Calculated properties

Within RPBE, AlLa (space group Cmcm) is found to have a formation enthalpy of -0.4 eV/atom.
α-IrLi2O3 was studied in r2SCANh, where its formation enthalpy equals -1.6 eV/atom.
PdMn (space group Pm-3m) was studied in PBE, where its formation enthalpy equals -0.3 eV/atom.
Within vdW-DF2, Pb4B2O10S (space group P21/c) is found to have a formation enthalpy of -1.8 eV/atom.
Measurements on CoCr2O4 (Fd-3m) find a formation enthalpy of -2.12 eV/atom (298 K, thermochemical tables). Within MS2, spinel CoCr2O4 (space group Fd-3m) is found to have a formation enthalpy of -2.0 eV/atom.
When MoC (phase not stated) is measured, the formation enthalpy is -2 kcal/mol (298 K). Within HSE06+D3, TiP-type MoC is found to have a formation enthalpy of 0.1 eV/atom.
In the lab, Ag2SO4 (Fddd) shows a formation enthalpy of -715 kJ/mol, or -1.06 eV/atom (orthorhombic, 298 K). orthorhombic Ag2SO4 was studied in HSE06+D3, where its formation enthalpy equals -0.9 eV/atom.
Within MS2, PdCs2Se8 (space group I41/acd) is found to have a formation enthalpy of -0.6 eV/atom.
When WPbO4 (I41/a) is measured, the formation enthalpy is -1122 kJ/mol, or -1.938 eV/atom (298 K). Within HSE06, scheelite-type WPbO4 (space group I41/a) is found to have a formation enthalpy of -1.9 eV/atom.
Within r2SCAN+rVV10, corrected for spin-orbit coupling, defect chalcopyrite Ga2HgSe4 (space group I-4) is found to have a formation enthalpy of -0.6 eV/atom.
Within PBE0, BiVO8Se2 (space group P21/c) is found to have a formation enthalpy of -1.3 eV/atom.
Experiment gives ZnSO4·7H2O (P212121) a formation enthalpy of -735.6 kcal/mol for ZnSO4(H2O)7, or -1.181 eV/atom (goslarite, 298 K). Within HSEsol, ZnSO4·7H2O (space group P212121) is found to have a formation enthalpy of -1.2 eV/atom.
Within r2SCAN, corrected for spin-orbit coupling, Sn2RbBr5 (space group I4/mcm) is found to have a formation enthalpy of -1.1 eV/atom.
As measured, AlHfNi2 (Fm-3m) has a formation enthalpy of -232.8 kJ/mol (high-temperature direct synthesis calorimetry). Heusler AlHfNi2 was studied in OFR2, where its formation enthalpy equals -0.6 eV/atom.
Li2TiGeO5 (space group P4/nmm) was studied in revPBE, where its formation enthalpy equals -2.2 eV/atom.
inverse Heusler Fe2CoSi (space group F-43m) was studied in HSE06+D3, where its formation enthalpy equals -0.3 eV/atom.
When V4O7 (P-1) is measured, the formation enthalpy is -635 kcal/mol, or -2.5 eV/atom (298 K). Within vdW-DF2, V4O7 (space group P-1) is found to have a formation enthalpy of -2.7 eV/atom.
Ag3Ba4Ge20 (space group Pm-3n) was studied in r2SCAN, where its formation enthalpy equals -0.3 eV/atom.
Within r2SCAN0, ThSi2-type BaGe2 is found to have a formation enthalpy of -0.5 eV/atom.
In experiments on Mn2B (I4/mcm), the formation enthalpy is -91.6 kJ/mol, or -0.316 eV/atom (tetragonal, 298 K). CuAl2-type Mn2B was studied in PET-OMat (a learned potential that was trained on PBE), at its own relaxed structure and not DFT's, where its formation enthalpy equals -0.4 eV/atom.
Within MACE-MPA-0 (a learned potential that was trained on PBE), at its own relaxed structure and not DFT's, Pt3Ta (space group P21/m) is found to have a formation enthalpy of -0.7 eV/atom.
Experiment gives Li2Se (Fm-3m) a formation enthalpy of -419.2 kJ/mol (298.15 K). Within PBE0, antifluorite Li2Se is found to have a formation enthalpy of -1.4 eV/atom.
In the lab, Co3S4 (Fd-3m) shows a formation enthalpy of -358.99 kJ/mol (298 K). linnaeite (Co3S4) was studied in vdW-DF2, where its formation enthalpy equals -0.5 eV/atom.
Experiment gives BaSi2O5 (Pnma) a formation enthalpy of -585.5 kcal/mol (298 K). Within HSEsol, BaSi2O5 (space group Pnma) is found to have a formation enthalpy of -3.1 eV/atom.